DFT results

| Formula | Symmetry | Method | Result | experiment |
|---|---|---|---|---|
| CaSrIBr<sub>3</sub> | Pc | r²SCAN+rVV10 | density 4.14 g/cm³; energy above competing phases 38 meV/atom; cohesive energy 3.89 eV/atom | - |
| CaSrSi<sub>2</sub>P<sub>4</sub> | I-4 | DFT (r2SCAN) | magnetic moment 0.00 μB per atom | - |
| Ti<sub>2</sub>PH<sub>2</sub> | P-3m1 | PBEsol with the coupling to phonons | Sommerfeld coefficient γ 6.67 mJ/(mol K²) | - |
| PaLaO<sub>4</sub> | P4/mmm | DFT (r2SCAN) | electronic permittivity 5.16; lowest optical vibration at Γ 115 cm⁻¹; highest vibration at Γ, with the longitudinal shift 612 cm⁻¹; mean frequency of the polar vibrations 201 cm⁻¹ | - |
| Ga<sub>3</sub>Pt<sub>2</sub> | P-3m1 | rev-vdW-DF2 | magnetic moment 0.00 μB per atom | - |
| CdPtSr | Pnma | anisotropic Eliashberg theory in r²SCAN | superconducting temperature by anisotropic Eliashberg theory in r2SCAN 0.0 K | - |
| SnIrTh | P4/nmm | DFT (r2SCAN) | magnetic moment 0.30 μB per atom | - |
| tetragonal TiK2GeSe4 | I-42m, #121 | DFT (r2SCAN) | magnetic moment 0.00 μB per atom | - |
| D03 Fe<sub>3</sub>Ge | - | DFT-PBE | largest atomic moment 2.56 μB; magnetisation 1.36 T; size of the spin polarisation at Fermi level 13 %; lead of parallel spins over the best other order 60 meV per magnetic atom | saturation moment per atom 1.323 μB (saturation magnetisation); Fe3Ge (Pm-3m): ordered moment 2.2 μB (for Fe, magnetization and Mossbauer spectroscopy) |
| orthorhombic TaCsTe3 | C222_1, #20 | r²SCAN+rVV10 | magnetic moment 0.00 μB per atom | - |
| Ga<sub>2</sub>CuLiTe<sub>4</sub> | I-4 | hybrid DFT (HSE06) | theoretical least direct gap 1.81 eV; density 5.22 g/cm³ | - |
| As2SO6 | P21212 | r²SCAN+D4 | volume 14.1 Å³ per atom | volume 14.31 Å³/atom (diffraction) |